Calculated properties

crystal	symmetry	system	theory	remark	result	lab value
tetragonal Cs1 K2 O2 Rh1	I4/mmm, No. 139	(001) in-plane biaxial strain of +1%	HSE06	-	largest spin moment on one atom 1.465 μB; energy relative to the unstrained cell 0.471 meV/atom; mean in-plane stress, positive in tension 0.419 GPa	-
monoclinic nickel metaborate	C2/c, No. 15	moments alternating up-down-up-down	HSE06	-	largest spin moment on one atom 1.740 μB; energy relative to the parallel start -0.560 meV per Ni atom	-
double perovskite LiLa₂RuO₆	-	-	r2SCAN	-	largest spin moment on one atom 2.014 μB; median energy of the optical transitions 6.663 eV	ordered moment = 2.2 μB (powder, for Ru, neutron diffraction)
TlNiRhCl6	P-31m	-	vdW-DF-cx	-	largest spin moment on one atom 1.407 μB	-
hexagonal manganese disulfide	P6₃mc, No. 186	-	HSE06	-	largest spin moment on one atom 3.373 μB	MnS2 (pyrite, Pa-3): ordered moment = 5 μB (for Mn)
orthorhombic O4 Ti1 V1	Pmn2₁, No. 31	-	HISS	-	largest spin moment on one atom 0.864 μB	-
tetragonal Cr1 Ra1 S2	P4/nmm, No. 129	+4.5% equibiaxial strain in (001), other strain components zero	HSE06	-	largest spin moment on one atom 3.480 μB	-
triclinic C₁₂H₁₁Cl₃CoN₆	P1̄, No. 2	at 3 GPa	OFR2	-	largest spin moment on one atom 2.453 μB	-
rhombohedral Mn3 O6 W1	R3̄, No. 148	-	HSEsol	not the ground state	largest spin moment on one atom 4.554 μB; median energy of the optical transitions 7.101 eV	Mn3 O6 W1 (Ni3TeO6-type, R3): ordered moment = 4.2 μB (for Mn, 5 K, neutron powder diffraction)
MnAs2O6	P-31m	spins up-up-down	HSE06	-	largest spin moment on one atom 4.619 μB; energy relative to the parallel start -4.626 meV per Mn atom	-
NdMgPO	R-3m	+1.6% biaxial strain in the (11-20) plane	PBEsol	-	largest spin moment on one atom 2.851 μB; energy relative to the unstrained cell 3.883 meV/atom; mean in-plane stress, positive in tension 2.205 GPa	-
rhombohedral Co1 S6 Ti3	R3, No. 146	50% unlike-species pairs, R3 ordering	HSE06	-	largest spin moment on one atom 2.229 μB	-
HCoOCl	P63mc	spins up-down-up-down	PBEsol+SOC	-	largest spin moment on one atom 2.541 μB; largest orbital moment on one atom, in size 0.147 μB; energy relative to the parallel start -7.465 meV per Co atom	-
wolframite-type NiMoO4	P2/c	+1.6% uniaxial strain along [010]	PBEsol+U	-	largest spin moment on one atom 1.696 μB	unstrained NiMoO4 (C2/m): ordered moment = 1.62 μB (for Ni, 1.5 K, neutron powder diffraction)
Mn8Te3Se5	Cm	on the lattice of Zn8Te3Se5	HSE06	-	largest spin moment on one atom 4.582 μB	-
H4CuO2Cl2	Pmna	at 2.5 GPa	HSE06+D3(BJ)	-	largest spin moment on one atom 0.734 μB	-